Calculated properties

r2SCANh run on TlBiS2 (space group R-3m), on the r2SCAN+rVV10 structure finished: theoretical smallest direct band-gap energy Eg,dir = 1.00 eV [experiment: band gap 0.4 eV]
r2SCAN+D4 run on TlTiO(PO4) (space group Pna21) finished: mean atomic volume = 14.0 Å³ per atom [experiment: volume 13.72 Å³/atom (293 K, diffraction)]
r2SCANh run on CsTa3O6(SeO3)2 (space group P-3m1), on the r2SCAN structure finished: theoretical VBM–CBM gap = 3.99 eV
DFT (r2SCAN) run on rock-salt MnO (space group Fm-3m) finished: mean atomic volume = 10.8 Å³ per atom [experiment: volume 10.96 Å³/atom (diffraction)]
DFT (r2SCAN) run on B2 ScCu finished: mean atomic volume = 17.0 Å³ per atom [experiment: volume 17.26 Å³/atom (diffraction)]
RPBE run on hexagonal B1 In2 O12 P3 (space group P63/m) finished: lattice parameter a = 8.414 Å, lattice parameter c = 7.999 Å [experiment: a = 8.17, c = 7.737 Å (293 K, diffraction)]
hybrid DFT (HSE06) run on perovskite rubidium trifluoromanganate finished: theoretical VBM–CBM gap = 5.48 eV
r2SCANh run on alpha-dibismuth trimolybdenum dodecaoxide finished: lattice parameter a = 7.692 Å, b-axis lattice constant = 11.455 Å, lattice parameter c = 11.957 Å, angle β between lattice vectors a and c = 114.69 degrees
DFT (r2SCAN) run on rock salt chromium(III) nitride (remark: with PBEsol+U's ε∞) finished: frequency of the highest optical mode at Γ with LO–TO splitting = 621 cm^-1, Γ-point LO phonon wavenumber = 621 cm^-1
r2SCAN+rVV10 run on monteponite (cadmium monoxide) finished: longitudinal sound speed cl = 5.26 km/s, shear wave velocity = 2.58 km/s, characteristic Debye temperature Θ = 368 K [experiment: Debye temperature 255 K (NaCl structure, diffraction, divalent-ion scattering factors, X-ray Debye-Waller factors)]
DFT (r2SCAN) run on alpha-arsenic(III) telluride (space group C2/m) finished: lattice parameter a = 15.037 Å, b-axis lattice constant = 4.030 Å, lattice parameter c = 10.194 Å, angle β between lattice vectors a and c = 94.02 degrees [experiment: a = 14.4 Å (300 K, on the paper's own axes)]
PBE0 run on orthorhombic disodium ditungstate (space group Cmce) finished: lattice parameter a = 7.212 Å, b-axis lattice constant = 11.987 Å, lattice parameter c = 14.897 Å [experiment: a = 7.216, b = 11.899, c = 14.716 Å (diffraction, on the paper's own axes)]